We ran PBEsol on rhombohedral BaSrAsI (R3m) (-1.6% biaxial strain parallel to (11-20)) (remark: without LO-TO splitting) and found that its top zone-centre optical mode is 151 1/cm. When orthorhombic K2AgSb (Cmcm) (under uniaxial strain of -2.25% in the [100] direction) is calculated with PBEsol (remark: without LO-TO splitting), the top zone-centre optical mode is 197 1/cm. When monoclinic ordered MgS0.25Te0.75 (Cm) (-2% biaxial strain parallel to (001)) is calculated with r2SCAN (remark: without LO-TO splitting), the top zone-centre optical mode is 337 1/cm. We ran LDA on β-tungsten carbide (remark: without LO-TO splitting) and found that its top zone-centre optical mode is 423 1/cm. We ran r²SCAN+D3(BJ) on trigonal Hf2SnS2Se4 (P3m1) (under uniaxial strain of +2% in the [11-20] direction) (remark: without LO-TO splitting) and found that its top zone-centre optical mode is 326 1/cm. We ran PET-OMat-S+D3(BJ) (machine-learned potential) on Sc3GaN4 (I4/mmm) (at 7.5 GPa) (remark: without LO-TO splitting) and found that its top zone-centre optical mode is 600 1/cm. We ran optPBE-vdW on rhombohedral LaScIn2O6 (R-3) (remark: without LO-TO splitting) and found that its top zone-centre optical mode is 569 1/cm. When monoclinic AuAlS2 (P2/c) (under uniaxial strain of +2.25% in the [001] direction) is calculated with HSE06 (remark: without LO-TO splitting), the top zone-centre optical mode is 437 1/cm. We ran PBEsol on tetragonal CaNiAgSi2 (I-4m2) (remark: without LO-TO splitting) and found that its top zone-centre optical mode is 403 1/cm. When tetragonal NiAu (P4/nmm) (external pressure of 4 GPa) is calculated with r2SCAN (remark: without LO-TO splitting), the top zone-centre optical mode is 255 1/cm. We ran HSE06 on trigonal VTiSiC3 (P3m1) (external pressure of 6 GPa) (remark: without LO-TO splitting) and found that its top zone-centre optical mode is 838 1/cm. When trigonal ordered PtSe1.5Te0.5 (P3m1) (under uniaxial strain of -2% in the [1-100] direction) is calculated with rVV10 (remark: without LO-TO splitting), the top zone-centre optical mode is 203 1/cm. When Pb6CdS7 (I4/mmm) is calculated with HSE06 (remark: without LO-TO splitting), the top zone-centre optical mode is 298 1/cm. We ran HSE06 on orthorhombic FrK3Br4 (Cmmm) (remark: without LO-TO splitting) and found that its top zone-centre optical mode is 123 1/cm. We ran r2SCAN on rhombohedral CaZn3SeTe3 (R3m) (remark: without LO-TO splitting) and found that its top zone-centre optical mode is 233 1/cm. We ran PET-OMAD-S (machine-learned potential) on In2AlP2As (I-4m2) (remark: without LO-TO splitting) and found that its top zone-centre optical mode is 393 1/cm. When NbS2Cl2 (C2/m) (on the lattice of NbSe2Cl2) is calculated with rVV10 (remark: without LO-TO splitting), the top zone-centre optical mode is 554 1/cm. We ran r2SCAN on CdSb-type zinc monoarsenide (external pressure of 16 GPa) (remark: without LO-TO splitting) and found that its top zone-centre optical mode is 307 1/cm. We ran r2SCAN on ScInZnSe3 (Cmcm) (+1% biaxial strain in the (010) plane) (remark: without LO-TO splitting) and found that its top zone-centre optical mode is 259 1/cm. We ran PET-OMAD-S (machine-learned potential) on AlPd2 (I4/mmm) (on the lattice of AlAu2) (remark: without LO-TO splitting) and found that its top zone-centre optical mode is 189 1/cm. When ZrSnSSe3 (P3m1) (at 1.5 GPa) is calculated with PET-MAD-S 1.6+D3(BJ) (machine-learned potential) (remark: without LO-TO splitting), the top zone-centre optical mode is 308 1/cm. We ran r2SCAN on monoclinic Ba2La2O2S3 (C2/m) (remark: without LO-TO splitting) and found that its top zone-centre optical mode is 526 1/cm. We ran PBEsol on tetragonal RhPd5 (P4/mmm) (-1% biaxial strain parallel to (100)) (remark: without LO-TO splitting) and found that its top zone-centre optical mode is 239 1/cm. We ran PBEsol on tetragonal TiCu2Ga (P4/mmm) (remark: without LO-TO splitting) and found that its top zone-centre optical mode is 281 1/cm. We ran HSEsol on NbP (Cmcm) (remark: without LO-TO splitting) and found that its top zone-centre optical mode is 443 1/cm. When NbP (I41md) is measured, the highest zone-centre phonon is 391 cm⁻¹ (single crystal, Raman at room temperature). We ran r²SCAN+D3(BJ) on rhombohedral SrMg2P2O8 (R-3) (remark: without LO-TO splitting) and found that its top zone-centre optical mode is 1195 1/cm. When tetragonal perovskite PTO (+3% biaxial strain parallel to (100)) is calculated with r2SCAN (remark: without LO-TO splitting), the top zone-centre optical mode is 768 1/cm. When unstrained PbTiO3 (tetragonal perovskite, P4mm) is measured, the highest zone-centre phonon is 626.8 cm⁻¹ (ceramic, 300 K, unpolarised Raman). When Ga3AlPAs3 (R3m) (-2.4% biaxial strain in the (11-20) plane) is calculated with r2SCAN (remark: without LO-TO splitting), the top zone-centre optical mode is 402 1/cm. When tetragonal ordered Cd0.4Zn0.6Te (I-4m2) (strained +1.2% in shear between [100] and [001]) is calculated with HSE06 (remark: without LO-TO splitting), the top zone-centre optical mode is 191 1/cm. When tetragonal ordered PtS0.5Se0.5 (P-4m2) (-3% axial strain along [110] at fixed cross-section) is calculated with HSE06 (remark: without LO-TO splitting), the top zone-centre optical mode is 455 1/cm. We ran HSE06 on trigonal Fe2Al3 (P-3m1) (remark: not the ground state; without LO-TO splitting) and found that its top zone-centre optical mode is 378 1/cm. We ran r2SCAN on wurtzite ZnTe (P63mc) (-2.4% biaxial strain in the (10-10) plane) (remark: without LO-TO splitting) and found that its top zone-centre optical mode is 191 1/cm. As measured, unstrained ZnTe (zinc blende, F-43m) has a highest zone-centre phonon of 177 cm⁻¹ (single crystal, 300 K, off-resonance Raman).